DFT results

cubic BaZrO3 (Pm-3m), at 1.5 GPa; PBE; volume per atom 15.0 Å³/atom; vs experiment: BaZrO3 (Pm-3m) at ambient pressure: volume = 14.73 Å³/atom (diffraction)